[DFT-PBEsol] SiO2 (P6322), +2.4% uniaxial strain along [0001], other dimensions held (remark: without LO-TO splitting): top optical phonon = 1180 cm-1; vs observed: unstrained SiO2 (rutile (stishovite), P42/mnm): highest zone-centre phonon = 967 cm⁻¹ (Raman scattering)
[HISS] LaCo3Pd2 (Cmmm), -1% uniaxial strain along [010]: volume = 17.6 Å³/atom
[rSCAN] ScRu2P2 (I4/mmm): density of states within about 0.2 eV of the Fermi level = 0.367 states/eV per atom
[DFT-HSE06] Y2Si (I4/mcm): density of states within about 0.2 eV of the Fermi level = 1.059 states/eV per atom
[PET-MAD-S 1.6 (machine-learned potential)] MgSnF6 (Fm-3m): bulk modulus = 81 GPa
[DFT-PBEsol] NaLuO2 (P6_3/mmc): computed band gap = 3.40 eV
[DFT-HSE06] BiZnAsO (R-3m): computed band gap = 0.63 eV
[MN15-L] Cs3SO4H (P-43m): hole mass (harmonic mean over directions) = 0.672 m_e
[SevenNet-0 (machine-learned potential)] CoPt2NiSi2 (R3m), +1.5% biaxial strain in the (0001) plane, other dimensions held (remark: doubtful: it relaxed to a cell whose proportions differ from the given one's by over 8%; without LO-TO splitting): top optical phonon = 326 cm-1
[MN15] ordered In0.5Al0.5N (P3m1): computed band gap = 3.72 eV; vs observed: In0.5Al0.5N (alloy, wurtzite, P63mc): optical gap = 2.56 eV (film, sputtered on sapphire, degenerate n-type 10^20-10^21 cm-3, Burstein-Moss shifted)
[DFT-PBEsol] ordered Mg0.5Cd0.25Zn0.25Te (P-4m2): elastic Debye temperature = 182.7 K
[DFT-PBEsol] Mn2FeCoAl8 (I4/mmm): volume = 12.8 Å³/atom
[HISS] TiCuAl (Imma): density of states within about 0.2 eV of the Fermi level = 0.334 states/eV per atom, spin polarisation near the Fermi level = 7.48 %, largest spin moment on one atom = 1.261 μB
[DFT-HSE06] Cd4Zn2Se2Te3S (P1), +2% biaxial strain in the (100) plane (remark: without LO-TO splitting): top optical phonon = 261 cm-1
[rev-vdW-DF2] Fe2Co3Ge (P-3m1), -3% uniaxial strain along [0001]: net moment = 1.63 μB/atom
[N12] ordered In0.8Ga0.2P0.4Sb0.6 (R3m), +2.4% biaxial strain in the (0001) plane (remark: without LO-TO splitting): top optical phonon = 307 cm-1
[DFT (LDA)] In2AlNSb2 (P3m1): volume = 24.9 Å³/atom
[LAK] Rb2NaAlH6 (Fm-3m): volume = 14.2 Å³/atom
[DFT (LDA)] MgCdHgTe3 (Cm): volume = 33.5 Å³/atom
[r²SCAN+D3(BJ)] VS2 (R-3m), +0.8% biaxial strain in the (0001) plane (remark: without LO-TO splitting): top optical phonon = 420 cm-1; vs observed: unstrained VS2 (P-3m1): highest zone-centre phonon = 390 cm⁻¹ (powder, 5 K, far-infrared absorption in a CsI pellet)
[r²SCAN+SOC] InGeTe2 (R-3m), +0.5% uniaxial strain along [1-100]: density of states within about 0.2 eV of the Fermi level = 0.389 states/eV per atom, mean Fermi velocity = 7.596 10⁵ m/s, energy relative to the unstrained cell = 0.120 meV/atom, uniaxial stress, positive in tension = 0.250 GPa
[DFT-PBEsol] CdSO4 (I-4): density = 3.256 g/cm³, mean distance to the nearest neighbour = 1.604 Å, lattice constant a = 5.293 Å, lattice constant c = 7.589 Å, mean distance from the Cd site to its 4 nearest neighbours = 2.168 Å; vs observed: CdSO4 (Pmn21): density = 4.691 g/cm³ (293 K)
[DFT-HSE06] CdCN2 (R-3m): computed band gap = 3.65 eV
[DFT-r2SCAN] Ca2AuCuP2 (P-6m2): density of states within about 0.2 eV of the Fermi level = 0.174 states/eV per atom
[SevenNet-0 (machine-learned potential)] Zn3In2Te2 (R-3m) (remark: doubtful: it relaxed to a cell whose proportions differ from the given one's by over 8%): energy of formation = -0.04 eV/atom
[DFT-PBEsol] A15 V3Sn (Pm-3n), -0.5% biaxial strain in the (001) plane (remark: without LO-TO splitting): top optical phonon = 267 cm-1
[Stillinger-Weber (force field)] Cd4SSe3 (Pm), +0.8% biaxial strain in the (001) plane: volume = 27.2 Å³/atom
[TM] MgAg2SiSe4 (I-42m), +3% uniaxial strain along [001], other dimensions held: computed band gap = 0.87 eV
[PET-MAD-S 1.6 (machine-learned potential)] Sr6Ca2N4Se (R3m), -0.8% biaxial strain in the (0001) plane: volume = 26.3 Å³/atom
[PET-OMat-S (machine-learned potential)] CaZrIr2 (P4/mmm): volume = 19.2 Å³/atom
[DFT-r2SCAN] RbIn2TlSe4 (P-6m2), -1% biaxial strain in the (10-10) plane: volume = 27.7 Å³/atom
[r²SCAN+D3(BJ)-ATM] K2HfCl4Br2 (I4/m): static permittivity = 6.5